Computed values

K8Au4P2BiSb (space group #44) was studied in GGA-PBEsol, where its volume equals 30.8 Å³/atom.
Within r²SCAN, CrRh2 (space group #194) is found to have a volume of 13.0 Å³/atom.
Within HSE, K2AgAuS2 (space group Amm2) is found to have a volume of 26.1 Å³/atom.
Within r2SCAN+rVV10, La4PdAg3 (space group P4/mmm) is found to have a volume of 26.5 Å³/atom.
MgZn3S2Se2 (space group Pm) was studied in WC, where its volume equals 21.5 Å³/atom.
Within HSE06+D3(BJ), BiSb3Se4Cl4 (space group #8) is found to have a volume of 27.8 Å³/atom.
Within r²SCAN, HfTaVC2 (space group #160) is found to have a volume of 12.5 Å³/atom.
Within r²SCAN, Sn2GeSiO8 (space group #10) is found to have a volume of 10.3 Å³/atom.
Within r²SCAN, Mg2ZnBN3 (space group #139) is found to have a volume of 10.5 Å³/atom.
Within SevenNet-0 (machine-learned potential), Sc2Al3SiGe (space group #8) is found to have a volume of 17.7 Å³/atom.
Within GGA-PBEsol, ordered PdIn0.75Al0.25 (space group #123) is found to have a volume of 16.4 Å³/atom.
Within r²SCAN, AlSb (space group P42/mnm) is found to have a volume of 31.1 Å³/atom. Measurements on AlSb (F-43m) find a volume of 28.86 Å³/atom (diffraction).
Cu2Pt2NiAl5 (space group #38) was studied in r²SCAN, where its volume equals 13.4 Å³/atom.
ordered Ta1.75Nb0.25C (space group #6) was studied in r²SCAN, where its volume equals 13.8 Å³/atom.
Within GGA-PBEsol, Fe6InGaB (space group #174) is found to have a volume of 11.9 Å³/atom.
Zr2ScIr6Co3 (space group C2/m) was studied in BEEF-vdW, where its volume equals 14.9 Å³/atom.